First-principles data

According to DFT (PBE), lonsdaleite Ge has an atomic volume of 24.0 Å3/atom. Experimentally, Ge (Fd-3m) has a volume of 22.64 Å³/atom (298 K, diffraction).
At the DFT (PBEsol) level, CuS (space group P4_2/mmc, tetragonal) (+1.6% uniaxial strain along [100], other dimensions held) shows a mean NN distance of 2.271 Å, a d_min(S–first shell) of 2.267 Å and a first-shell S bond distance (max.) of 2.281 Å.
According to r2SCAN+rVV10, VPt2Te6 (space group C2/m) has a magnetic moment per atom of 0.23 μB per atom.
According to hybrid DFT (HSE06), NaNbO3 (space group R3m, rhombohedral) has a computed min. direct gap of 4.790 eV. As measured, NaNbO3 (Pbcm) has a smallest direct gap of 4.45 eV (295 K, spectroscopic ellipsometry).